DFT results

Crystal & Space group & System & Theory & Result & measured \\
\hline
GeC & P6₃/mmc & - & rev-vdW-DF2 & density 4.327 g/cm³; mean distance to the nearest neighbour 1.867 Å; lattice constant a 3.234 Å; lattice constant c 7.175 Å; mean distance from the Ge site to its 3 nearest neighbours 1.867 Å & - \\
Lu2Si2O7 & Fd-3m & - & PBEsol & density 7.978 g/cm³; mean distance to the nearest neighbour 1.882 Å; lattice constant a 9.520 Å; mean distance from the Si site to its 6 nearest neighbours 1.815 Å & Lu2Si2O7 (type C (monoclinic), C2/m): density = 6.02 g/cm³ (powder, 293 K, pycnometer) \\
YRu4Al8 & I4/mmm & - & PBEsol & density 5.816 g/cm³; mean distance to the nearest neighbour 2.619 Å; lattice constant a 8.626 Å; lattice constant c 5.442 Å; mean distance from the Ru site to its 10 nearest neighbours 2.633 Å & - \\
zinc-blende MgSe & F-43m & - & PBEsol & density 3.276 g/cm³; mean distance to the nearest neighbour 2.571 Å; lattice constant a 5.938 Å; mean distance from the Mg site to its 4 nearest neighbours 2.571 Å & MgSe (phase not stated): density = 4.268 g/cm³ \\
Pb6S3SeTe2 & P3m1 & - & PBEsol & density 6.527 g/cm³; mean distance to the nearest neighbour 2.929 Å; lattice constant a 5.202 Å; lattice constant c 18.17 Å; mean distance from the Pb site to its 4 nearest neighbours 2.985 Å & - \\
EuMg2Bi2 & P-3m1 & - & PBEsol & density 6.833 g/cm³; mean distance to the nearest neighbour 2.997 Å; lattice constant a 4.765 Å; lattice constant c 7.644 Å; mean distance from the Eu site to its 6 nearest neighbours 3.316 Å & a = 4.772, c = 7.837 Å (173 K, diffraction) \\
Si7Ge & P-43m & -2.4% biaxial strain in the (001) plane & r2SCAN & density 2.827 g/cm³; mean distance to the nearest neighbour 2.339 Å; shortest distance from Ge to its first shell of neighbours 2.366 Å; longest distance from Ge to its first shell of neighbours 2.366 Å; strain normal to the (001) plane 1.739 % & - \\
Mo₂Ta₂S₇Se & P3m1 & - & PBE+D3(BJ) & density 6.459 g/cm³; mean distance to the nearest neighbour 2.445 Å; lattice constant a 3.243 Å; lattice constant c 24.20 Å; mean distance from the Ta site to its 6 nearest neighbours 2.481 Å & - \\
ZrPtSi & P4₂22 & - & PBEsol & density 9.145 g/cm³; mean distance to the nearest neighbour 2.616 Å; lattice constant a 6.150 Å; lattice constant c 6.038 Å & - \\
ScB₅P & P4mm & - & PBE & density 2.567 g/cm³; mean distance to the nearest neighbour 1.826 Å; lattice constant a 4.104 Å; lattice constant c 4.993 Å; mean distance from the Sc site to its 24 nearest neighbours 3.273 Å & - \\
pyrochlore AgTaO3 & Fd-3m & +1.2% biaxial strain in the (110) plane & r2SCAN & density 7.797 g/cm³; mean distance to the nearest neighbour 2.110 Å; shortest distance from O to its first shell of neighbours 1.956 Å; longest distance from O to its first shell of neighbours 1.989 Å; strain normal to the (110) plane -0.874 % & unstrained AgTaO3 (perovskite type): density = 9.244 g/cm³ (X-ray cell volume) \\
NbV & Pm3̄m & - & PBEsol & density 7.800 g/cm³; mean distance to the nearest neighbour 2.709 Å; lattice constant a 3.129 Å; mean distance from the V site to its 8 nearest neighbours 2.709 Å & - \\